When TmTe (Fm-3m) is measured, the band gap is 0.3 eV (4f-5d gap).
Q: What does B3LYP give for rock-salt TmTe (Fm-3m) (4f electrons in the valence, on the r2SCAN+U structure)?
A: The computed band gap is 1.01 eV.

Task: estimate the HSEsol result for Cr2 O8 Sr3 (R-3m).
Answer: computed band gap 2.21 eV

Q: What does DD-r2SCANH with spin-orbit coupling give for I1 S1 Sc1 (Pmmn) (on the r2SCAN+rVV10 structure)?
A: The computed band gap is 2.93 eV.

Q: What does LAK give for Ag5 Cs1 Te3 (P42/mnm)?
A: The computed band gap is 0.50 eV.

Measurements on KTaO3 (Pm-3m) find a band gap of 3.57 eV (cubic perovskite, electroreflectance).
Task: estimate the evGW0 result for perovskite KTaO3 (on the r2SCAN structure).
Answer: computed band gap 4.11 eV

Task: estimate the RPBE result for rutile CrO2 (P42/mnm).
Answer: computed band gap 0.00 eV

Q: What does r2SCAN+D4 give for Bi4 Ce3 Pd3 (I-43d)?
A: The computed band gap is 0.00 eV.

When Si (Fd-3m) is measured, the band gap is 1.11 eV (diamond, 298 K).
Task: estimate the G0W0@HSE06 result for diamond cubic Si (Fd-3m) (on the r2SCAN structure).
Answer: computed band gap 1.45 eV

Experiment gives Bi2 Cl8 Hg3 S2 (C2/m) a band gap of 3.26 eV (optical measurement).
Q: What does PBE0 give for Bi2 Cl8 Hg3 S2 (C2/m)?
A: The computed band gap is 4.63 eV.

Task: estimate the DFT (PBEsol) result for In4 P6 S18 (P21/c).
Answer: computed band gap 1.49 eV

Q: What does PBE+D3 give for Li2 O3 Si1 (Cmc21)?
A: The computed band gap is 5.36 eV.

In the lab, Cu1 Rb1 S3 Zr1 (Cmcm) shows a band gap of 1.44 eV (diffuse reflectance).
Task: estimate the DD-RSH-CAM with spin-orbit coupling result for Cu1 Rb1 S3 Zr1 (Cmcm) (on the r2SCAN structure).
Answer: computed band gap 1.95 eV